Calculations on AuZn<sub>5</sub> in Cmmm, no. 65 with TPSS (remark: doubtful: it includes the strain energy of another functional's geometry) yield an enthalpy of formation of -0.08 eV atom⁻¹. Calculations on Au<sub>2</sub>TeBr<sub>6</sub> in R-3, no. 148 with PBEsol+D3 (remark: doubtful: it includes the strain energy of another functional's geometry) yield an enthalpy of formation of -0.36 eV atom⁻¹. With HSE06 hybrid DFT, we obtain for NaLiGe<sub>2</sub>Cl<sub>6</sub> in R3, no. 146 (remark: doubtful: it includes the strain energy of another functional's geometry) an enthalpy of formation of -1.24 eV atom⁻¹. With DFT-LDA, we obtain for C<sub>6</sub>H<sub>2</sub>Cl<sub>4</sub> in P2<sub>1</sub>/c, no. 14 an enthalpy of formation of -0.14 eV atom⁻¹. With DFT (PBEsol), we obtain for Hf<sub>2</sub>TaSi<sub>2</sub> in P4/mbm, no. 127 an enthalpy of formation of -0.85 eV atom⁻¹. With PET-OMat-S (machine-learned potential), we obtain for TiNi<sub>2</sub>Ga in P4/mmm, no. 123 an enthalpy of formation of -0.42 eV atom⁻¹. As measured, TiNi2Ga (Fm-3m) has a formation enthalpy of -170 kJ/mol, or -0.4405 eV/atom (298 K, direct reaction calorimetry). With DFT-LDA, we obtain for TiRuIr<sub>2</sub> in P4/mmm, no. 123 (remark: doubtful: it includes the strain energy of another functional's geometry) an enthalpy of formation of -0.54 eV atom⁻¹. Calculations on Mn<sub>4</sub>AgAl<sub>5</sub> in P4/mmm, no. 123 with DFT (PBEsol) yield an enthalpy of formation of -0.22 eV atom⁻¹. Calculations on ScRh<sub>4</sub>Ga<sub>3</sub> in Pmmm, no. 47 with MS-PBEl yield an enthalpy of formation of -0.85 eV atom⁻¹. Calculations on Cs<sub>2</sub>AuP in Cmcm, no. 63 with MS2 (remark: doubtful: it includes the strain energy of another functional's geometry) yield an enthalpy of formation of -0.44 eV atom⁻¹. With vdW-DF, we obtain for Y<sub>3</sub>NbO<sub>7</sub> in Pnma, no. 62 (remark: doubtful: it includes the strain energy of another functional's geometry) an enthalpy of formation of -3.60 eV atom⁻¹. Calculations on Ru<sub>3</sub>Co in Imm2, no. 44 with SevenNet-0 (machine-learned potential) (remark: doubtful: it relaxed to a cell whose proportions differ from the given one's by over 8%) yield an enthalpy of formation of 0.09 eV atom⁻¹. With PET-MAD-S 1.6 (machine-learned potential), we obtain for CdAsP in C2, no. 5 (remark: doubtful: it relaxed to a cell whose proportions differ from the given one's by over 8%) an enthalpy of formation of 0.12 eV atom⁻¹. With DFT-LDA, we obtain for MgCdZnSnS<sub>4</sub> in I-4, no. 82 (remark: doubtful: it includes the strain energy of another functional's geometry) an enthalpy of formation of -0.79 eV atom⁻¹. With PET-OMat-S (machine-learned potential), we obtain for Sr<sub>4</sub>CoAg<sub>3</sub> in R-3m, no. 166 (remark: not the ground state) an enthalpy of formation of -0.03 eV atom⁻¹. Calculations on Ta<sub>4</sub>Si<sub>3</sub>P in R-3m, no. 166 with optPBE-vdW yield an enthalpy of formation of -0.12 eV atom⁻¹.